Simulation summary

1. AlInSc$_{2}$N$_{4}$ in P2/m: SevenNet-l3i5 (machine-learned potential) formation energy -1.10 eV per atom
2. WC-type molybdenum phosphide, uniaxial strain ε = -2.4% along [0001]: DFT-LDA (remark: without LO-TO splitting) highest zone-center phonon 426 cm⁻¹; vs experimental value: unstrained MoP (P-6m2): highest zone-centre phonon = 409 cm⁻¹ (single crystal, Raman at room temperature)
3. B$_{2}$NP in Pmm2, at 1 GPa: DFT-LDA electron effective mass 0.81 electron masses
4. MgTaScAs in Pmmn: DFT (PBEsol) formation energy -0.10 eV per atom
5. TiZrHf$_{2}$Se$_{8}$ in P$\bar{3}$m1, +2.4% isotropic strain within the (0001) plane: r2SCAN+D3(BJ) volume 25.3 Å³ per atom
6. aluminium sulfide in R$\bar{3}$c, +3% isotropic strain within the (0001) plane: DFT (PBE) lowest optical phonon at the zone centre (negative if imaginary) 160.8 cm⁻¹, mean electronic relative permittivity 7.339
7. RbInH4 in I-4m2: r2SCAN+D3(BJ) theoretical smallest direct gap 3.892 eV
8. Zr$_{2}$N$_{2}$O in P1, uniaxial strain ε = -1.5% along [001]: DFT (PBEsol) (remark: doubtful) hole mass (harmonic mean over directions) 0.882 m_e
9. MnLa$_{2}$SiO$_{6}$ in P4/mmm: DFT (PBEsol) volume 11.0 Å³ per atom
10. FeSi-type ruthenium monosilicide in P2$_{1}$3, +3.6% biaxial (001) strain at constant perpendicular cell length: DFT (PBEsol) energy relative to the unstrained cell 46.20 meV/atom, mean in-plane stress, positive in tension 14.52 GPa
11. Al$_{2}$CS in P3m1: HSE06 hybrid DFT theoretical band gap 2.50 eV
12. CoNi2Cu3Sn2 in Pm: DFT (PBEsol) shortest distance from Co to its first shell of neighbours 2.593 Å, longest distance from Co to its first shell of neighbours 2.818 Å
13. InScY$_{2}$N$_{4}$ in R3m, -3.6% isotropic strain within the (0001) plane: DFT (PBE) volume 12.8 Å³ per atom
14. VTi$_{2}$CN$_{2}$ in C2, Imm2-ordered: r2SCAN meta-GGA density of states within about 0.4 eV of the Fermi level 0.446 states/eV per atom
15. SrCoSO in Cmcm: MACE-MPA-0 (machine-learned potential) (remark: not the ground state) bulk modulus 66 GPa
16. Pt$_{2}$Si$_{3}$ in P6$_{3}$/mmc, +1.6% isotropic strain within the (0001) plane: revPBE+SOC density of states within about 0.2 eV of the Fermi level 0.313 states/eV per atom
17. Zr$_{2}$GeSiO$_{8}$ in I$\bar{4}$: DFT (PBEsol) volume 10.1 Å³ per atom
18. Zn$_{2}$SnO$_{3}$ in P3m1: DFT (PBE) formation energy -1.33 eV per atom
19. tantalum phosphide in P$\bar{6}$m2, +1.2% isotropic strain within the (0001) plane: DFT (PBE) lattice constant a 3.361 Å, lattice constant c 3.307 Å, density 10.88 g/cm³, mean distance to the nearest neighbour 2.549 Å, shortest distance from P to its first shell of neighbours 2.549 Å, longest distance from P to its first shell of neighbours 2.549 Å; vs experimental value: unstrained TaP (NbAs type, I41md): density = 10.9 g/cm³
20. molybdenum monoarsenide in I4$_{1}$md: DFT-LDA volume 15.7 Å³ per atom
21. LaBiAl2O6 in R32, at 7.5 GPa: PET-OMat-S (machine-learned potential) volume 10.7 Å³ per atom
22. In$_{4}$PAs$_{3}$ in P$\bar{4}$3m: rSCAN theoretical smallest direct gap 0.292 eV
23. ReNbS$_{2}$Se$_{2}$ in P3m1: PBE+D3(BJ) formation energy -0.64 eV per atom
24. ZrGe3Si2N8 in C2: PET-MAD-S 1.6 (machine-learned potential) shear modulus (Hill average) 96.70 GPa, Young's modulus (Hill average) 247.8 GPa